compound	symmetry	case	method	remark	result	experiment
IrCo$_{2}$Al	P4/mmm	-	DFT (LDA)	-	average DOS within approximately ±0.2 eV of the Fermi level 1.146 states/eV per atom; mean carrier speed at the Fermi energy 2.393 10⁵ m/s; spin polarization near the Fermi level 10.63 %; maximum atom-resolved spin moment 0.893 μ_B	-
Ba$_{2}$SrTi$_{3}$O$_{9}$	Cmmm	uniaxial [001] strain of -1.5%	DFT (PBE)	-	calculated band gap 1.74 eV	-
GeSi5	Imm2	+1% uniaxial strain along [001]	GFN1-xTB (tight binding)	-	elastic strain energy 0.604 meV/atom; stress along the uniaxial loading direction (positive for tension) 0.874 GPa	-
Ge2SSe	Amm2	-	DFT (LDA)	doubtful: it includes the strain energy of another functional's geometry	formation energy per atom -0.26 eV/atom	-
YInN$_{2}$	P4/mmm	-	LDA+SOC	-	calculated band gap 0.00 eV	-
GeSi$_{2}$N$_{4}$	Cc	-	GFN1-xTB (tight binding)	-	volume 10.9 Å3/atom	-
CdZnSSe	P3m1	-	DFT (PBEsol)	-	calculated band gap 0.96 eV	Cd0.5Zn0.5S0.5Se0.5 (wurtzite, P63mc): band gap = 2.43 eV (film, 300 K, optical transmission)
Bi$_{4}$Sb$_{2}$Te$_{9}$	C2/m	-	PBE+D3(BJ)	-	volume 33.0 Å3/atom	-
In3Al2GaSe6	-	sheet, +0.75% biaxial strain in its plane	DFT (PBEsol)	-	calculated band gap 1.72 eV	-
Ga$_{2}$Ta$_{3}$	P4/mbm	-	DFT (PBEsol)	-	calculated band gap 0.00 eV	-
YCdInO4	R3m	-	DFT (PBEsol)	-	direction-averaged hole mass m$_{h}$ (harmonic mean) 1.970 mₑ	-
CuAlO$_{2}$ (copper aluminum oxide)	P4mm	-	DFT (PBE)	-	mean carrier speed at the Fermi energy 1.684 10⁵ m/s	-
Mg$_{2}$GeSiN$_{4}$	I-4	P = 5 GPa	DFT (PBEsol)	-	ε(0) 8.8	-
Pb$_{3}$CdTe$_{4}$	I4/mmm	-	MACE-MPA-0 (machine-learned potential)	-	ΔE relative to the Imma configuration 7.750 meV/atom	-
SrHfO$_{3}$ (strontium hafnate)	Cmcm	-	DFT (r2SCAN)	-	calculated minimum direct energy gap 4.596 eV	SrHfO3 (Pnma): band gap = 6.1 eV (film, spectroscopic ellipsometry)
LiAgNb$_{2}$O$_{6}$	R3	-	HSE06@PBE	-	calculated band gap 4.54 eV	-
Cs2Ge2Cl3Br3	Cm	+2.25% shear strain between [001] and [010]	revPBE	doubtful: the gap is so narrow that the bands may be inverted	direction-averaged hole mass m$_{h}$ (harmonic mean) 0.029 mₑ	-
Ag2Se	I4/mmm	-	DFT (LDA)	-	volume 20.0 Å3/atom	Ag2Se (P212121): volume = 19.86 Å³/atom (290 K, diffraction)
ZrO2	P42/nmc	+2% uniaxial strain along [110]	DFT (PBE)	-	calculated minimum direct energy gap 3.994 eV	ZrO2 (tetragonal, P42/nmc): smallest direct gap = 5.87 eV (film, nanostructure, 5 nm layers in Al2O3 nanolaminate, Al2O3 absorption subtracted, optical transmission and reflection)
Al$_{3}$P$_{2}$As	Imm2	-	DFT (PBE)	-	calculated band gap 1.44 eV	-
BaPb$_{3}$Al$_{2}$Ta$_{2}$O$_{12}$	I4mm	-	DFT (PBEsol)	-	formation energy per atom -2.48 eV/atom	-
Mg2Co2ZnO5	P1	-	PBE+U	-	formation energy per atom -2.06 eV/atom	-
CdZnTe$_{2}$	P3m1	P = 1.5 GPa	DFT (PBEsol)	-	volume 29.8 Å3/atom	-
InGa$_{3}$As$_{4}$	Cm	-	DFT (PBEsol)	-	calculated band gap 0.00 eV	In0.25Ga0.75As (alloy, F-43m): band gap = 1.18 eV (film, strained on GaAs, optical measurement)